First-principles data

| crystal | symmetry | experiment | theory | result |
|---|---|---|---|---|
| Br1 Pb2 Te2 Tl1 | #139 | - | r2SCAN | calculated lowest direct bandgap 1.53 eV |
| Be1 Ge1 N2 | #26 | band gap = 4.9 eV (powder, diffuse reflectance) | HSE06 | calculated lowest direct bandgap 4.86 eV; mass per unit volume 4.99 g/cm^3; formation energy ΔEcp relative to the most competing phases -152 meV atom⁻¹ |
| As2 Ca1 Ga2 | #194 | - | HSE06 | calculated lowest direct bandgap 0.73 eV |
| PtSnS | P213 | - | HSE06 | calculated lowest direct bandgap 1.48 eV |
| ordered Rb0.5Li0.5Cl | #63 | - | HSE06 | calculated lowest direct bandgap 6.55 eV |
| Cd1 Cl4 Hg2 | #12 | - | HSE06+D3 | calculated lowest direct bandgap 3.83 eV; mass per unit volume 6.05 g/cm^3; formation energy ΔEcp relative to the most competing phases 23 meV atom⁻¹ |
| defect chalcopyrite CdAl2S4 | I-4 | band gap = 4.2 eV (tetragonal, approximate) | r2SCAN | calculated lowest direct bandgap 3.42 eV |
| alpha-Pb3O2(SO4) | - | - | HSE06 | calculated lowest direct bandgap 3.94 eV |